DFT results

compound & symmetry & system & theory & remark & computed bandgap energy [eV] & observed \\
\hline
AlLaO$_3$ & P3m1, No. 156 & - & DFT (PBE) & - & 2.41 & AlLaO3 (perovskite): band gap 5.6 eV (d-state bandgap) \\
GaInO$_3$ & R-3, No. 148 & -1.2% (0001) biaxial strain & HSE06@PBE & - & 3.41 & unstrained GaInO3 (β-Ga2O3 type, C2/m): band gap 3.3 eV (approximate) \\
MoSSe & P-6m2, No. 187 & +1% [0001] uniaxial strain & r2SCAN+rVV10 & - & 0.79 & MoSSe (Janus 1H monolayer, P3m1): optical gap 1.75 eV (monolayer, 77 K, photoluminescence) \\
As$_2$MoO$_8$Si & Pm, No. 6 & - & MS2 & - & 1.76 & - \\
GaNbTe$_4$ & P2/m, No. 10 & - & hybrid DFT (HSE06) & - & 0.00 & - \\
BiSbSeTe$_2$ & R3m, No. 160 & +3.6% (0001) biaxial strain & PBE0@PBE & doubtful: the step to a band edge, which was taken from another method's bands, may not hold here & 0.28 & - \\
HInO$_2$ & Pmn2$_1$, No. 31 & at a pressure of 10 GPa & PBE+D3(BJ) & - & 2.29 & HInO2 (Pmn21): optical gap 3.7 eV (at an unstated temperature, by diffuse reflectance, on a powder) \\
half-Heusler MgCuSb & F-43m & -1.5% biaxial strain in the (001) plane & WC & - & 0.00 & - \\
BaCaF2Cl2 & P4mm & -0.8% uniaxial strain along [001] & TASK & - & 6.88 & - \\
CsCl-type GaIr & Pm-3m, No. 221 & - & RPBE & - & 0.00 & - \\
cinnabar-type HgTe & - & -1.5% [1-100] uniaxial strain & DFT (PBEsol) & - & 0.34 & unstrained HgTe (F-43m): band gap 0.0 eV (300 K) \\
MoS$_2$Se$_2$W & P3m1, No. 156 & +2% [11-20] uniaxial strain & GW (G0W0@PBEsol) & - & 1.12 & MoS2Se2W (alloy, P63/mmc): optical gap 1.74 eV (nanostructure, UV-Vis absorbance) \\